DFT results

[revTPSS] zinc blende SiGe: volume per atom = 22 Å3/atom
[PBEsol] CuTi (space group R-3m, No. 166): volume per atom = 14 Å3/atom; vs experiment: CuTi (P4/mmm): volume 14.08 Å³/atom (diffraction)
[rigid-ion Morse (force field)] Ruddlesden-Popper barium orthostannate (space group I4/mmm, No. 139), +3% biaxial strain in the (001) plane: volume per atom = 17 Å3/atom; vs experiment: unstrained Ba2SnO4 (I4/mmm): volume 16.17 Å³/atom (diffraction)
[GFN1-xTB (tight binding)] GeSi4C (space group P3m1, No. 156), +1% biaxial strain in the (0001) plane: volume per atom = 19 Å3/atom
[PBEsol] Zr2HfGeO8 (space group Amm2, No. 38): volume per atom = 11 Å3/atom
[GFN1-xTB (tight binding)] SiSn (space group P3m1, No. 156), -1.5% biaxial strain in the (0001) plane: volume per atom = 26 Å3/atom
[MS2] Co6WTa (space group P-6m2, No. 187), no spin: volume per atom = 11 Å3/atom
[PBE+U] Ni2Cs2Si2O7 (space group P-31m, No. 162): volume per atom = 13 Å3/atom
[PET-OMAD-S (machine-learned potential)] NbZr3O8 (space group P-4m2), -2% biaxial strain in the (001) plane: volume per atom = 11 Å3/atom
[LDA] rock salt tin telluride: volume per atom = 31 Å3/atom; vs experiment: volume 31.11 Å³/atom (diffraction)
[PBE+D3(BJ)] selenium (Se) (space group Pmma, No. 51), +3% biaxial strain in the (001) plane (remark: doubtful: it relaxed to a cell whose proportions differ from the given one's by over 8%): volume per atom = 22 Å3/atom; vs experiment: unstrained Se (P21/c): volume 29.25 Å³/atom (150 K, diffraction)
[r²SCAN+rVV10] Pb6C5Ge (space group P3m1, No. 156): volume per atom = 21 Å3/atom